{"compound": "C4OS5", "space_group": "Pc", "system": "at 4 gigapascals", "method": "HSE06+D3", "mean atomic volume [Å³ per atom]": 15, "experiment": "C4OS5 (Pc) at ambient pressure: volume = 18.66 Å³/atom (294 K, diffraction)"}
{"compound": "BiNS2Cl6", "space_group": "Immm", "method": "HSE06+D3", "mean atomic volume [Å³ per atom]": 28}
{"compound": "V6CuCo", "space_group": "Pm-3", "method": "r2SCAN", "mean atomic volume [Å³ per atom]": 13}
{"compound": "CeRhNiSnSb", "space_group": "P4/nmm", "method": "r2SCAN", "remark": "doubtful: the cell isn't fully relaxed", "mean atomic volume [Å³ per atom]": 20}
{"compound": "Mg4SiGe3P2As6", "space_group": "P1", "system": "+0.75% axial strain in the [001] direction", "method": "r2SCAN", "mean atomic volume [Å³ per atom]": 24}
{"compound": "Fe7Pt", "space_group": "Cmmm", "method": "EAM (force field)", "mean atomic volume [Å³ per atom]": 12}
{"compound": "HfPdAgAl", "space_group": "P-43m", "method": "r2SCAN", "mean atomic volume [Å³ per atom]": 17}
{"compound": "Ga2SiO5", "space_group": "Pnma", "system": "at 9 gigapascals", "method": "PBEsol", "mean atomic volume [Å³ per atom]": 11}